RuCo3Si4 [R3], +1.5% biaxial strain in the (0001) plane | CHGNet 0.3.0 (machine-learned potential) | energy relative to the unstrained cell: 3.594 meV/atom | mean in-plane stress, positive in tension: 3.191 GPa
fcc Au | PBEsol | density: 19.24 g/cm³ | mean distance to the nearest neighbour: 2.886 Å | lattice constant a: 4.081 Å | mean distance from the Au site to its 12 nearest neighbours: 2.886 Å; vs experimental value: density = 19.3 g/cm³ (fc cubic, 293 K), a = 4.079 Å (fcc, 298 K, X-ray diffraction)
W4S3Se5 [P3m1], (0001) biaxial strain, ε = -1% | PBE+D3(BJ) | hole mass (harmonic mean over directions): 1.045 m_e | energy relative to the unstrained cell: 3.231 meV/atom | mean in-plane stress, positive in tension: -2.686 GPa
WZrN2 [P-6], ε_biax = -1.5% in the (10-10) plane, all other strains zero | PBE | density of states within about 0.4 eV of the Fermi level: 0.155 states/eV per atom | energy relative to the unstrained cell: 11.86 meV/atom | mean in-plane stress, positive in tension: -10.78 GPa
CuAg2LiSe2 [P-6m2] | PET-OMAD-S (machine-learned potential) | energy of formation: -0.3 eV/atom
NaPF6 [Fm-3m] | PBEsol | mean electronic relative permittivity: 1.679 | long-wavelength refractive index (mean over directions): 1.296 | birefringence (extraordinary less ordinary index): 0.000
Ba2Si [Fm-3m] | BLYP+D3(BJ) | energy of formation: -0.4 eV/atom; vs experimental value: Ba2Si (Pnma): formation enthalpy = -107 kJ/mol (powder, Knudsen effusion vapour pressures)
B4N3Sb [P-6m2] | RPBE+D3 | energy of formation: 1.2 eV/atom